Q: What does HSE give for Sc$_3$NO$_3$ (P2$_1$/m, monoclinic)?
A: The calculated largest gap near E$_F$ is 2.444 eV and the calculated energy of the lowest unoccupied state relative to the highest occupied state is 2.444 eV.

Task: estimate the r²SCAN result for the point defect Sn$_{Pb}$ (site 1 of 2) in SrCaPb$_2$Te$_4$ (P2/m, monoclinic) (1 out of 8).
Answer: calculated largest gap near E$_F$ 1.812 eV and calculated energy of the lowest unoccupied state relative to the highest occupied state 1.812 eV

Task: estimate the HSE result for a neutral O vacancy (site 2 of 4) in Mg2GeSi2O8 (C2/m) (26-atom cell).
Answer: calculated largest gap near E$_F$ 5.013 eV and calculated energy of the lowest unoccupied state relative to the highest occupied state 5.013 eV

Q: What does B1WC give for Zn$_2$SSe (Pm, monoclinic)?
A: The calculated largest gap near E$_F$ is 2.472 eV and the calculated energy of the lowest unoccupied state relative to the highest occupied state is 2.472 eV.

Q: What does r2SCAN+D3(BJ)-ATM give for the point defect Cl$_{S}$ (site 1 of 4) in RbSbS$_2$ (P$\bar{1}$, triclinic) (1 out of 16)?
A: The calculated largest gap near E$_F$ is 0.796 eV and the calculated energy of the lowest unoccupied state relative to the highest occupied state is 0.796 eV.

Q: What does PBE0 give for the point defect Ni$_{Sn}$ in K2NiF4-type barium orthostannate (1 out of 5) (remark: doubtful)?
A: The calculated largest gap near E$_F$ is 3.289 eV.

Task: estimate the HSE result for the point defect C$_{O}$ (site 1 of 4) in orthorhombic lanthanum tantalate (12.5% C substitution).
Answer: calculated largest gap near E$_F$ 1.479 eV, calculated energy of the lowest unoccupied state relative to the highest occupied state 1.479 eV and total magnetic moment per cell 2 Bohr magnetons

Q: What does HSE give for In$_6$PAs$_3$Sb$_2$ (P$\bar{4}$m2, tetragonal)?
A: The calculated largest gap near E$_F$ is 0.270 eV and the calculated energy of the lowest unoccupied state relative to the highest occupied state is 0.270 eV.

Q: What does HSE give for the point defect Mn$_{Zr}$ in monoclinic zirconia (1 out of 8)?
A: The calculated largest gap near E$_F$ is 3.326 eV, the calculated energy of the lowest unoccupied state relative to the highest occupied state is 3.326 eV, the total magnetic moment per cell is 3 Bohr magnetons and the largest on-site spin moment is 2.779 Bohr magnetons.
Experiment gives undoped ZrO2 (P21/c) a band gap of 5.5 eV.

Q: What does mBJ give for the point defect Si$_{C}$ in eitelite Na$_2$MgC$_2$O$_6$ (1 out of 8)?
A: The calculated largest gap near E$_F$ is 7.019 eV and the calculated energy of the lowest unoccupied state relative to the highest occupied state is 7.019 eV.

Task: estimate the HSE result for SrSi2-type barium disilicide.
Answer: calculated largest gap near E$_F$ 0.371 eV and calculated energy of the lowest unoccupied state relative to the highest occupied state 0.371 eV
When BaSi2 (orthorhombic) is measured, the band gap is 1.3 eV (polycrystal, resistivity vs temperature).

Q: What does r2SCAN+rVV10 give for CsCaP (P4/nmm)?
A: The calculated largest gap near E$_F$ is 1.816 eV and the calculated energy of the lowest unoccupied state relative to the highest occupied state is 1.816 eV.

Q: What does HSE give for Br substituting for O (site 1 of 4) in K2ZnSi2O6 (C2221) (1 in 24)?
A: The calculated largest gap near E$_F$ is 5.237 eV and the calculated energy of the lowest unoccupied state relative to the highest occupied state is 0.000 eV.

Task: estimate the GGA-PBEsol result for the neutral point defect Al$_{Sc}$ in Sc$_2$GaAlN$_4$ (C2/m, monoclinic) (32-atom supercell).
Answer: calculated largest gap near E$_F$ 1.317 eV and calculated energy of the lowest unoccupied state relative to the highest occupied state 1.317 eV

Task: estimate the HSEsol result for a neutral O vacancy (next to 1 Mg and 2 Si) in a sheet of MgSnSi2O6 (30-atom cell).
Answer: calculated largest gap near E$_F$ 2.954 eV and calculated energy of the lowest unoccupied state relative to the highest occupied state 2.954 eV

Q: What does HISS give for the point defect Ag$_{K}$ in K$_2$LiGaF$_6$ (Fm$\bar{3}$m, cubic) (1 out of 6)?
A: The calculated largest gap near E$_F$ is 7.082 eV and the calculated energy of the lowest unoccupied state relative to the highest occupied state is 7.082 eV.

Task: estimate the DD-PBE0 result for wurtzite gallium arsenide.
Answer: calculated largest gap near E$_F$ 1.065 eV and calculated energy of the lowest unoccupied state relative to the highest occupied state 1.065 eV
Experiment gives GaAs (phase not stated) a band gap of 1.4 eV (direct, absorption edge).

Task: estimate the PBEsol+D3(BJ) result for Bi substituting for Te (site 3 of 5) in Ga7Te10 (R32) (1 in 20).
Answer: calculated largest gap near E$_F$ 0.935 eV and calculated energy of the lowest unoccupied state relative to the highest occupied state 0.000 eV

Q: What does SG4 give for CaBi$_2$ZrO$_6$ (R3, rhombohedral)?
A: The calculated largest gap near E$_F$ is 3.259 eV and the calculated energy of the lowest unoccupied state relative to the highest occupied state is 3.259 eV.

Q: What does DFT-LDA give for the neutral point defect S$_{Se}$ (site 3 of 3) in HgZn$_5$S$_3$Se$_3$ (Pm, monoclinic) (24-atom supercell)?
A: The calculated largest gap near E$_F$ is 0.814 eV and the calculated energy of the lowest unoccupied state relative to the highest occupied state is 0.814 eV.

Task: estimate the HSE12 result for gadolinium vanadate (GdVO$_4$) (I4$_1$/a, tetragonal).
Answer: calculated largest gap near E$_F$ 4.893 eV, calculated energy of the lowest unoccupied state relative to the highest occupied state 4.893 eV and largest on-site spin moment 6.958 Bohr magnetons

Task: estimate the DD-r2SCANH result for InWO$_4$F (C2/m, monoclinic).
Answer: calculated largest gap near E$_F$ 8.443 eV and calculated energy of the lowest unoccupied state relative to the highest occupied state 8.443 eV

Q: What does HSE give for the point defect Sn$_{As}$ in Cd$_3$AsI$_3$ (Pm, monoclinic) (1 out of 4) (remark: doubtful: a hybrid seldom loses a moment, so this one has probably kept a false state from its start)?
A: The calculated largest gap near E$_F$ is 0.832 eV, the calculated energy of the lowest unoccupied state relative to the highest occupied state is 0.000 eV, the total magnetic moment per cell is 0.000 Bohr magnetons and the largest on-site spin moment is 0.000 Bohr magnetons.

Q: What does HSE give for Fe substituting for Ti in TiO2-II (Pbcn) (1 in 8)?
A: The calculated largest gap near E$_F$ is 1.521 eV, the calculated energy of the lowest unoccupied state relative to the highest occupied state is 1.521 eV, the total magnetic moment per cell is 4 Bohr magnetons and the largest on-site spin moment is 3.530 Bohr magnetons.
Experiment gives TiO2 (Pbcn) a band gap of 3.18 eV (powder, nanostructure, valence-loss EELS and UV-VIS diffuse reflectance).

Q: What does HSE give for the neutral point defect v$_{Lu}$ in LuBiO$_4$ (C2/c, monoclinic) (24-atom supercell)?
A: The calculated largest gap near E$_F$ is 1.442 eV, the calculated energy of the lowest unoccupied state relative to the highest occupied state is 1.442 eV, the total magnetic moment per cell is 3 Bohr magnetons and the largest on-site spin moment is 0.853 Bohr magnetons.

Task: estimate the HISS result for Mg$_2$ZnS$_2$Se (Cmc2$_1$, orthorhombic).
Answer: calculated largest gap near E$_F$ 4.344 eV and calculated energy of the lowest unoccupied state relative to the highest occupied state 4.344 eV

Task: estimate the DFT-LDA result for the neutral point defect v$_{K}$ in KNaS (P4/nmm, tetragonal) (24-atom supercell).
Answer: calculated largest gap near E$_F$ 2.341 eV and calculated energy of the lowest unoccupied state relative to the highest occupied state 0.000 eV

Task: estimate the HSE result for the neutral point defect Ga$_{In}$ (site 2 of 2) in In$_3$Ga$_5$As$_8$ (Fmm2, orthorhombic) (32-atom supercell).
Answer: calculated largest gap near E$_F$ 0.785 eV and calculated energy of the lowest unoccupied state relative to the highest occupied state 0.785 eV

Q: What does r²SCAN give for the neutral point defect As$_{Al}$ (next to 4 As) in InAlPAs (Pmm2, orthorhombic) (32-atom supercell)?
A: The calculated largest gap near E$_F$ is 0.317 eV and the calculated energy of the lowest unoccupied state relative to the highest occupied state is 0.317 eV.

Q: What does DSH give for the point defect Ni$_{Al}$ in chalcopyrite copper aluminum ditelluride (10% Ni substitution) (remark: doubtful: the moment doesn't fit the electron count, so bands are partly filled on this k-mesh)?
A: The calculated largest gap near E$_F$ is 2.099 eV, the calculated energy of the lowest unoccupied state relative to the highest occupied state is 0.000 eV, the total magnetic moment per cell is 1.25 Bohr magnetons and the largest on-site spin moment is 1.780 Bohr magnetons.
Experiment gives undoped CuAlTe2 (I-42d) a band gap of 2.06 eV.

Q: What does AM05 give for the point defect Ge$_{Sn}$ in zinc metastannate (ZnSnO$_3$) (R32, rhombohedral) (12.5% Ge substitution)?
A: The calculated largest gap near E$_F$ is 1.345 eV and the calculated energy of the lowest unoccupied state relative to the highest occupied state is 1.345 eV.
In experiments on undoped ZnSnO3 (R-3), the optical gap is 3.7 eV (at an unstated temperature, by optical absorption).

Q: What does r²SCAN give for Ge substituting for Al (site 2 of 3) in InGaAl3N5 (Cm) (1 in 9)?
A: The calculated largest gap near E$_F$ is 2.000 eV and the calculated energy of the lowest unoccupied state relative to the highest occupied state is 0.000 eV.